In experiments on Cs2TeCl6 (Fm-3m), the volume is 31.65 Å³/atom (diffraction). According to WC, vacancy-ordered double perovskite Cs2TeCl6 has an atomic volume of 31.9 A^3/atom. At the DFT-PBEsol level, AlB2N3 in Imm2 (-1.5% uniaxial strain along [010]) (remark: without LO-TO splitting) shows a highest phonon wavenumber at q = 0 (without LO–TO splitting) of 955 cm-1. At the HSE06+D3 level, ScSeF in C2/m shows a calculated bandgap of 2.66 eV. At the DFT (r2SCAN) level, Ba2AlTaO6 in Fm-3m (in the unit cell of Sr2AlTaO6) shows a calculated bandgap of 4.25 eV. At the r²SCAN+SOC level, Mg2YCo2 in I4/mmm shows a density of states N(E) averaged over approximately EF ± 0.2 eV of 0.837 states/eV per atom, a maximum site-projected spin moment of 1.632 Bohr magnetons and a maximum absolute site-resolved orbital moment m_orb of 0.102 Bohr magnetons. According to PET-MAD-S 1.6 (machine-learned potential), CsAgSiF6 in P312 has an isotropic shear modulus μ (Hill approximation) of 7.21 GPa, a VRH-averaged elastic modulus E of 19.95 GPa, an elastic constant C11 of 51.81 GPa, an elastic constant C12 of 43.90 GPa, an elastic constant C13 of 16.26 GPa and an elastic constant C33 of 29.30 GPa. At the hybrid DFT (HSE06) level, MoPt4 in I4/m shows a lowest ω_opt(Γ) (< 0 if imaginary) of 114.6 cm-1. At the rVV10 level, YScS3 in C2/m shows an E_form of -2.09 eV/atom. According to PET-OMat-S (machine-learned potential), KPN2 in Fd-3m has an E_form of -0.57 eV/atom. According to rVV10, TePI in P3m1 has a lowest ω_opt(Γ) (< 0 if imaginary) of 69.96 cm-1, an orientation-averaged phonon thermal conductivity at 300 K of 2.223 W m-1 K-1, a basal-plane (⊥ c) lattice thermal conductivity at T = 300 K of 2.904 W m-1 K-1 and a κl,avg (300 K, no isotope scattering) of 2.231 W m-1 K-1. According to hybrid DFT (HSE06), SrAg2Se2 in R-3m has an atomic volume of 24.5 A^3/atom. According to DFT (r2SCAN), LiSbTe2 in R-3m has a lowest ω_opt(Γ) (< 0 if imaginary) of 18.32 cm-1.